Calculated properties

Ca3AsSb in Pm-3m, +1.2% [110] uniaxial strain by PBE+D3(BJ) -> cell volume per atom 31.9 Å3/atom
Na2S in P63/mmc by LDA -> cell volume per atom 19.0 Å3/atom [measured: Na2S (Fm-3m): volume 23.39 Å³/atom (diffraction)]
CuAu-ordered AlGaN2 by PBE -> cell volume per atom 11.2 Å3/atom
Ti2CaPbO6 in P4/mmm, 3 GPa by SevenNet-0 (machine-learned potential) -> cell volume per atom 11.9 Å3/atom
Hf2Ti2NbN5 in Cm, +1% uniaxial strain along [001] by PBEsol -> cell volume per atom 10.5 Å3/atom
HfNiSi in F-43m, +1.5% uniaxial strain along [001] by PBEsol -> cell volume per atom 15.8 Å3/atom
SnGeTe2 in Pmn21 by rev-vdW-DF2 -> cell volume per atom 30.0 Å3/atom
hcp Al, under biaxial strain of -0.5% in the (0001) plane by EAM (force field) -> cell volume per atom 16.9 Å3/atom [measured: unstrained Al (Fm-3m): volume 16.41 Å³/atom (diffraction)]
Li2TaNbSe6 in P4/m by PBEsol -> cell volume per atom 22.3 Å3/atom
α-CsCl in Pm-3m by LAK -> cell volume per atom 35.3 Å3/atom [measured: volume 35.04 Å³/atom (diffraction)]
CuNaSe in P4/nmm, +1.2% [110] uniaxial strain by PET-MAD-S 1.6 (machine-learned potential) -> cell volume per atom 18.7 Å3/atom [measured: unstrained CuNaSe (P4/nmm): volume 19.11 Å³/atom (diffraction)]
fcc Ni by LDA -> cell volume per atom 10.0 Å3/atom [measured: volume 10.94 Å³/atom (diffraction)]
In2Ga3SbAs4 in R3m by PBEsol -> cell volume per atom 26.1 Å3/atom
InSc3BN5 in R3m by SevenNet-0 (machine-learned potential) -> cell volume per atom 10.3 Å3/atom
WTiS3Se in P3m1, at 4.5 GPa by GFN1-xTB (tight binding) -> cell volume per atom 16.0 Å3/atom
Ga2In2P3As in Pmm2 by WC -> cell volume per atom 23.7 Å3/atom
Ga4TeSe2S in P3m1 by PBE+D3(BJ) -> cell volume per atom 25.0 Å3/atom
AlGa2In2P5 in C2, chemically ordered, Imm2 by GFN1-xTB (tight binding) -> cell volume per atom 23.5 Å3/atom
SnCdCu2O4 in P-3m1, under biaxial strain of +1% in the (10-10) plane by MACE-MPA-0 (machine-learned potential) -> cell volume per atom 15.1 Å3/atom
GeSnSTe in P4/mmm by rev-vdW-DF2 -> cell volume per atom 25.9 Å3/atom
L10 PdPt in P4/mmm by r2SCAN -> cell volume per atom 15.1 Å3/atom
SrBaSbCl in P4/mmm by PBEsol -> cell volume per atom 35.4 Å3/atom
Ni5Co3Si3Ge in Pm by LDA -> cell volume per atom 10.4 Å3/atom
In6N5P in Cm by PET-MAD-S 1.6 (machine-learned potential) -> cell volume per atom 17.0 Å3/atom